Computed values

Crystal	Symmetry	Case	Theory	Remark	Result	expt.
Mg3La3Cu3As2P4	Cm	-	DFT (PBEsol)	-	formation energy -0.89 eV per atom	-
La6Al7	R-3m, no. 166	(10-11) slab, 14.9 Å thick layer	r2SCAN+rVV10	-	surface energy 1.19 J/m²	-
BaCF	C2/m, no. 12	B incorporated on the C sublattice (B_C), substitution level 1/8	DFT (PBEsol)	doubtful: the cell isn't fully relaxed	net spin moment of the cell 1 μB; largest spin moment on one atom 0.173 μB	-
Mg4AgIn5	P4/mmm	(110) surface, 6.8 Å film	HSE06 hybrid DFT	doubtful	density of states within about 0.2 eV of the Fermi level 0.392 states/eV per atom	-
GdSbO4	P2/c, no. 13	-	PBEsol+U	-	largest spin moment on one atom 6.848 μB	-
Ti3Ta4VC4	P3m1	-	r2SCAN+SOC	-	density of states within about 0.4 eV of the Fermi level 0.576 states/eV per atom	-
rocksalt YSb	Fm-3m, no. 225	-	DFT (PBEsol)	-	volume 28.6 Å³ per atom	volume = 29.28 Å³/atom (diffraction)
Ta2NbW9	Immm, no. 71	-	DFT (PBEsol)	-	formation energy -0.08 eV per atom	-